DFT results

compound & symmetry & system & theory & remark & result & lab value \\
\hline
Ra2ZnTeO6 & Fm-3m & - & HISS & - & calculated smallest direct gap 3.642 eV; shear modulus (Hill average) 41.11 GPa; Young's modulus (Hill average) 111.8 GPa; elastic constant C11 145.0 GPa; elastic constant C12 127.8 GPa; elastic constant C44 99.46 GPa & - \\
VIr2Zn & P4/mmm & - & TM & - & formation energy -0.40 eV per atom & - \\
Al4BNP4 & R3m & - & r2SCAN & - & formation energy -0.55 eV per atom & - \\
Sn3S2Se4 & Cm & +1.5% biaxial strain in the (001) plane, other dimensions held & DD-r2SCANH & - & calculated band gap 1.72 eV & - \\
double perovskite Ba2InTaO6 & - & - & r2SCAN & - & calculated smallest direct gap 4.845 eV & - \\
geikielite (MgTiO3) & R-3 & -1.5% uniaxial strain along [0001] & DD-r2SCANH & - & calculated smallest direct gap 5.980 eV & unstrained MgTiO3 (R-3): band gap = 3.7 eV (298 K) \\
ZrVAl2 & I4/mmm & - & MS2 & doubtful: it includes the strain energy of another functional's geometry & formation energy -0.31 eV per atom & - \\
R-phase BiFeO3 & - & +2% biaxial strain in the (10-10) plane, other dimensions held & PBEsol & without LO-TO splitting & highest zone-center phonon 543 cm⁻¹ & unstrained BiFeO3 (R3c): highest zone-centre phonon = 598.84 cm⁻¹ (E mode, highest Raman-active mode) \\
Ca2PAt & R-3m & - & PBEsol & - & volume 29.7 Å³ per atom & - \\
CsRb2BiF6 & R3 & - & HSE06 & - & formation energy -2.70 eV per atom & - \\
KAuF6 & R-3 & - & r2SCAN & - & lowest optical phonon at the zone centre (negative if imaginary) 87.09 cm⁻¹; mean electronic relative permittivity 2.516; long-wavelength refractive index (mean over directions) 1.586; birefringence (extraordinary less ordinary index) 0.043 & - \\
MgZn3S3Te & Pmn2_1 & - & r2SCAN & - & electron effective mass 0.20 electron masses & - \\
Sr3BaS4 & P4/mmm & - & ωB97X & - & calculated band gap 7.94 eV & - \\
La2TeSeO6F2 & P1 & - & SG4 & - & mean electronic relative permittivity 3.121; long-wavelength refractive index (mean over directions) 1.767 & - \\
In5N3Sb2 & R-3m & - & rMS-RPBEl & doubtful: it includes the strain energy of another functional's geometry & formation energy 0.35 eV per atom & - \\
Nb2Mo3 & R-3m & at 2 GPa & r2SCAN & - & lowest optical phonon at the zone centre (negative if imaginary) 202.6 cm⁻¹ & - \\
BaMgRh2N2 & P4/mmm & - & SG4 & without LO-TO splitting & highest zone-center phonon 845 cm⁻¹ & - \\
ZrO2 & Pca2_1 & - & HSE06 & - & calculated smallest direct gap 5.632 eV & ZrO2 (monoclinic, P21/c): smallest direct gap = 5.3 eV (electron energy loss spectroscopy) \\
BaCdSn2Se4 & C2/m & - & DD-RSH-CAM & - & calculated smallest direct gap 1.678 eV & - \\
A15 V3Au & - & +1.2% biaxial strain in the (001) plane & PBEsol+SOC & doubtful: the average over energy may be far from the value at the Fermi level itself, and can even change the other way & density of states within about 0.2 eV of the Fermi level 1.809 states/eV per atom & - \\
Ti3S2Se4 & P-3m1 & - & LDA (VWN) & - & density of states within about 0.2 eV of the Fermi level 0.307 states/eV per atom & - \\
BeHg3SeTe3 & R3m & - & r2SCAN & without LO-TO splitting & highest zone-center phonon 458 cm⁻¹ & - \\
SrMg2Y & Fm-3m & - & HSE06 & - & density of states within about 0.2 eV of the Fermi level 0.752 states/eV per atom; mean Fermi velocity 4.850 10⁵ m/s; shear modulus (Hill average) 18.97 GPa; Young's modulus (Hill average) 47.21 GPa; elastic constant C11 43.17 GPa; elastic constant C12 24.51 GPa & - \\
ScRhAu2 & P4/mmm & - & r2SCAN & - & density of states within about 0.2 eV of the Fermi level 0.167 states/eV per atom & - \\